Calculated properties

PbPdHf [F-43m, No. 216]; DFT-LDA (remark: without LO-TO splitting); maximum zone-center phonon frequency (no LO-TO splitting): 185 1/cm
CuScO2 [R-3m]; DFT (PBEsol); calculated direct band gap: 1.715 eV; vs lab value: CuScO2 (3-layer polytype, R-3m): optical gap = 3.88 eV (powder, UV-vis absorption spectra)